DFT results

Task: estimate the isotropic Eliashberg theory in PBEsol result for hexagonal ScBeB [P6̄m2].
Answer: superconducting transition temperature from isotropic Eliashberg theory 8.8 K

Task: estimate the r2SCAN meta-GGA result for orthorhombic TbCrSe₃ [Pnma].
Answer: ΔHf -1.48 eV per atom

Task: estimate the r2SCAN meta-GGA result for SrTeO3 [P21/c].
Answer: computed smallest direct band-gap energy Eg,dir 3.47 eV

Q: What does r2SCAN meta-GGA give for tetragonal Nd₃LuN₄ [P4/mmm]?
A: The cell volume per atom is 16.3 Å3/atom.

Q: What does HSE06 hybrid DFT give for orthorhombic K₂O₂ (potassium peroxide) [Cmce]?
A: The ΔHf is -1.03 eV per atom.
Measurements on it find a formation enthalpy of -494.1 kJ/mol (298.15 K).

Q: What does r2SCAN meta-GGA give for tetragonal W₄CrSiB₂ [I4/mcm]?
A: The width of the hyperbolic energy window is 0.00 eV, the C* value in CIELAB colour space is 9, the CIELAB lightness is 78, the CIE a* is 3, the yellowness (b*) is 8 and the smallest principal value of ħω_p is 4.10 eV.

Q: What does r2SCAN+D4 give for HgIF [Cmc21]?
A: The ρ is 6.92 g cm⁻³ and the energy relative to the most stable decomposition products is 89 meV per atom.

Task: estimate the r2SCAN meta-GGA result for tetragonal BaLaIn₂ [P4/mmm].
Answer: cell volume per atom 34.7 Å3/atom

Q: What does r2SCAN+rVV10 give for trigonal Sb₂O₃ (antimony(III) oxide) [P321]?
A: The ρ is 4.41 g cm⁻³ and the cohesive energy (E_coh) is 4.13 eV per atom.
When Sb2O3 (phase not stated) is measured, the cohesive energy is 4.0547 eV per atom (0 K). When Sb2O3 (valentinite, Pccn) is measured, the density is 5.67 g/cm³.

Q: What does r2SCAN meta-GGA give for monoclinic KNaSb₂S₄ [C2]?
A: The magnetic moment is 0.00 μB per atom.

Task: estimate the PBEsol, harmonic result for cubic LiMgPtSn [F4̄3m] (element: Pt).
Answer: lowest non-acoustic phonon frequency at Γ using the PBEsol functional (negative values denote imaginary modes) 119 1/cm, PBEsol maximum zone-center phonon frequency without the nonanalytic term 346 1/cm, minimum phonon wavenumber over wave vectors that double the unit cell (DFT-PBEsol, negative when imaginary) 53 1/cm, most negative imaginary-mode wavenumber calculated with the PBEsol functional (0 if none) 0 1/cm, maximum phonon frequency (PBEsol) 368 1/cm and PBEsol mean phonon frequency ⟨ω⟩ 191 1/cm

Q: What does r2SCAN meta-GGA give for Ta2WRu [Fm-3m]?
A: The ρ is 16.56 g cm⁻³, the energy relative to the most stable decomposition products is -17 meV per atom, the cohesive energy (E_coh) is 7.87 eV per atom and the DOS(EF) is 0.25 per eV per atom.

Task: estimate the r2SCAN meta-GGA result for rhombohedral Cd₂SbSe₂I₃ [R3m].
Answer: static dielectric constant κ 65.2

Q: What does r2SCAN meta-GGA give for layered perovskite BaLa₄Ti₄O₁₅?
A: The computed band gap is 3.12 eV.
When it is measured, the band gap is 3.85 eV (powder, diffuse reflectance onset).

Task: estimate the r2SCAN+rVV10 result for hexagonal CsYBr₃ [P6₃/mmc].
Answer: ρ 4.43 g cm⁻³, energy relative to the most stable decomposition products 60 meV per atom, cohesive energy (E_coh) 3.88 eV per atom and DOS(EF) 0.32 per eV per atom

Task: estimate the r2SCAN+rVV10 result for orthorhombic CrSe (chromium(II) selenide) [Cccm].
Answer: electron density-of-states effective mass 1.33 mₑ, smallest principal value of the conduction-band effective mass tensor 1.00 mₑ, maximum directional electron effective mass 3.28 mₑ, energy separation to the next conduction band at the CBM 0.98 eV, hole density-of-states effective mass 1.41 mₑ and mh* along the lightest direction 0.67 mₑ